Computed values

Task: estimate the r²SCAN result for the potassium iron molybdenum oxide KFeMo2O8 (No. 164).
Answer: largest on-site spin moment 4.180 μB

Task: estimate the DFT-LDA result for the gallium aluminum oxide Ga3AlO6 (No. 8) (-1.5% biaxial strain parallel to (001), zero out-of-plane strain).
Answer: conduction-band effective mass 0.29 m0

Q: What does GGA-PBEsol give for cesium strontium chloride (CsSrCl3) (No. 63) ((100) biaxial strain, ε = +1.5%)?
A: The longest Cl–X distance (X = first-shell neighbor) is 2.891 angstrom and the ε⊥ (normal to the (100) plane) is -0.891 %.

Q: What does SevenNet-l3i5 (machine-learned potential) give for NbOsCo3Cu3 (P-4m2)?
A: The lowest zone-center optical phonon frequency (negative if imaginary) is 63.79 cm⁻¹.

Task: estimate the r²SCAN result for CNTiZr (No. 123).
Answer: near-Fermi-level density of states (DOS, window half-width ≈ 0.2 eV) 0.317 states/eV per atom and Fermi-surface average of vF 6.410 10⁵ m/s

Experimentally, LaInO3 (Pnma) has a volume of 13.97 Å³/atom (295 K, diffraction).
Task: estimate the GGA-PBEsol result for perovskite lanthanum indium oxide.
Answer: volume per atom 13.9 Å³ per atom

Q: What does r²SCAN give for the strontium lead tin oxide SrPbSn2O6 (No. 31)?
A: The volume per atom is 13.4 Å³ per atom.

Task: estimate the GGA-PBEsol result for the sodium tin selenide Na2SnSe3 (No. 2).
Answer: volume per atom 26.4 Å³ per atom

Q: What does MACE-MPA-0 (machine-learned potential) give for Ge2HfSi2Ti2Zr (No. 6) (-3% biaxial strain parallel to (100), zero out-of-plane strain)?
A: The ΔE vs. the undeformed cell is 36.72 meV per atom and the average in-plane stress (σxx + σyy)/2 (tensile > 0) is -12.75 GPa.

Task: estimate the GGA-PBEsol result for the indium aluminum phosphide InAl2P3 (No. 156) (-3.6% biaxial strain parallel to (0001), zero out-of-plane strain).
Answer: lowest zone-center optical phonon frequency (negative if imaginary) 54.40 cm⁻¹ and average electronic part of the relative permittivity 8.904

Q: What does r²SCAN give for double perovskite Ca2NiO6W?
A: The total magnetic moment per atom is 0.20 Bohr magnetons per atom.

Experiment gives KTaO3 (Pm-3m) a density of 7.015 g/cm³ (cubic, single crystal) and a = 3.989 Å (perovskite, cubic, 298 K).
Task: estimate the GGA-PBEsol result for potassium tantalum oxide (KTaO3) (No. 221).
Answer: density ρ 7.022 g/cm3, nearest-neighbor distance averaged over all atoms 2.159 angstrom, lattice parameter a 3.987 angstrom and average distance from the K site to its 6 nearest neighbors 2.819 angstrom

Task: estimate the r²SCAN result for aluminum orthophosphate (AlPO4) (No. 82).
Answer: lowest zone-center optical phonon frequency (negative if imaginary) 126.2 cm⁻¹

Q: What does r²SCAN give for D019 Ti3Ga (P63/mmc) (+0.75% uniaxial strain along [11-20])?
A: The lowest zone-center optical phonon frequency (negative if imaginary) is 140.9 cm⁻¹.

Q: What does rev-vdW-DF2 give for the magnesium lead oxide MgPbO2 (No. 129)?
A: The conduction-band effective mass is 0.40 m0.

Q: What does PBEsol+D3(BJ) give for Ca2In2O5 (Ima2) (on the lattice of Sr2In2O5)?
A: The calculated smallest valence-to-conduction band gap at the same k-point is 0.796 eV.